With MACE-MPA-0 (machine-learned potential), we obtain for La4Y4SnGe3N2 (Amm2) (remark: without LO-TO splitting) a highest-frequency Γ mode without LO–TO splitting of 469 cm^-1.
Calculations on BiLaO4 (#15) (-0.5% uniaxial deformation along [010]) with PBEsol yield a calculated Eg (direct) of 0.975 eV.
With SevenNet-l3i5 (machine-learned potential), we obtain for Ta2VScO8 (#3) a bulk modulus of 188 GPa.
Calculations on SnVO2 (#166) with LDA yield a density of states within about 0.2 eV of the Fermi energy of 1.024 states/eV per atom, an average electron speed at the Fermi level of 1.916 10⁵ m/s, a spin polarisation of the electronic states near the Fermi level of 89.20 % and a highest spin moment of any atom of 1.734 μB.
Calculations on ε-indium sulfide (+1% uniaxial deformation along [11-20]) with PBEsol yield a V/N of 22.0 Å³ per atom. As measured, unstrained In2S3 (R-3c) has a volume of 21.83 Å³/atom (diffraction).
With HSE06, we obtain for Cd5S4Se (#87) a calculated band gap of 0.99 eV.
With rev-vdW-DF2, we obtain for TaCoSe5 (Cmcm) (+2.25% uniaxial strain along [100]) a density of states within about 0.4 eV of the Fermi energy of 0.714 states/eV per atom.
With PBEsol, we obtain for Cu2RbCsSSe (#38) a formation energy from the elements of -0.71 eV per atom.
With DSH, we obtain for potassium magnesium phosphate (KMgPO4) (#14) a calculated band gap of 9.42 eV.
Calculations on AuIr3 (#139) (with the lattice vectors of Ir3Rh) with rMS-RPBEl yield a density of states within about 0.2 eV of the Fermi energy of 0.974 states/eV per atom.
Calculations on Ga7AlS8 (P3m1) (+2% biaxial strain in the (0001) plane) with r2SCAN+D3(BJ) yield a hole effective mass mh* harmonically averaged over directions of 0.593 m_0, an elastic strain energy of 7.751 meV per atom and an average in-plane stress (tensile positive) of 2.789 GPa.
With PBEsol+SOC, we obtain for PtNi15 (P-6m2) a total magnetic moment per atom of 0.58 μB/atom.
Calculations on Cu3Ag5 (#10) ((001)-plane biaxial strain: -0.8%) with r2SCAN yield a longest Cu–neighbour distance in the first coordination sphere of 3.074 Å and a strain perpendicular to the (001) plane of 0.995 %.
Calculations on CoLaSi (#129) with CHGNet 0.3.0 (machine-learned potential) yield a V/N of 20.0 Å³ per atom.
With HSE06, we obtain for bcc silver (under 10 GPa pressure) a calculated band gap of 0.00 eV. In the lab, Ag (Fm-3m) at ambient pressure shows a band gap of 0 eV (a metal, no gap).
With PBEsol, we obtain for HfFr2F6 (#164) a CBM effective mass of 0.41 m_0.